Calculated properties

Q: What does DFT (LDA) give for MnCl2 (space group #166) (in the unit cell of CoCl2)?
A: The VRH shear modulus G is 23.00 GPa, the Young's modulus (Voigt–Reuss–Hill average) is 61.47 GPa, the stiffness matrix element C11 is 109.6 GPa, the stiffness matrix element C12 is 50.53 GPa, the stiffness matrix element C13 is 40.33 GPa and the stiffness matrix element C33 is 87.88 GPa.

Task: estimate the PBE+rVV10L result for FeCo3Ni3Ge (space group #99) (remark: doubtful: it includes the strain energy of another functional's geometry).
Answer: enthalpy of formation -0.10 eV per atom

Task: estimate the revPBE result for CaY2CrO6 (space group #148).
Answer: enthalpy of formation -2.82 eV per atom

Task: estimate the SevenNet-l3i5 (machine-learned potential) result for ZrSi3O8 (space group P3).
Answer: cell volume per atom 19.0 Å^3/atom

Task: estimate the DFT (LDA) result for Sc2AlN3 (space group #164).
Answer: VRH shear modulus G 166.5 GPa, Young's modulus (Voigt–Reuss–Hill average) 405.6 GPa, stiffness matrix element C11 474.6 GPa, stiffness matrix element C12 133.1 GPa and stiffness matrix element C13 108.6 GPa

Q: What does DFT (PBE) give for Hf2ZrTi2N5 (space group R-3m) (+1.5% uniaxial strain along [0001], other dimensions held)?
A: The calculated energy band gap is 0.00 eV.

Task: estimate the DFT (PBE) result for Si2GeC (space group P-4m2) (+1.6% uniaxial strain along [110], other dimensions held).
Answer: N(E) within ~0.2 eV of EF 0.182 states/eV per atom, Fermi velocity averaged over the Fermi surface 4.677 10⁵ m/s, ΔE vs. the undeformed cell 2.227 meV atom⁻¹ and uniaxial stress σ (positive in tension) 2.808 GPa

In the lab, InP (F-43m) shows a shear modulus of 36.5 GPa (zincblende, isotropic polycrystal average), a Young's modulus of 89 GPa, a C11 of 102.2 GPa (single crystal, 298 K), a C12 of 56 GPa and a C44 of 46 GPa (cubic ZnS structure).
Q: What does AM05 give for cubic InP (space group #216)?
A: The VRH shear modulus G is 33.31 GPa, the Young's modulus (Voigt–Reuss–Hill average) is 85.27 GPa, the stiffness matrix element C11 is 93.53 GPa, the stiffness matrix element C12 is 50.02 GPa and the stiffness matrix element C44 is 44.33 GPa.